Calculated properties

formula; case; experiment; functional; volume [Å³ per atom]
CF4 phase II; at a pressure of 2 GPa; CF4 (C2/c) at ambient pressure: volume 13.28 Å³/atom (diffraction); LDA; 10.0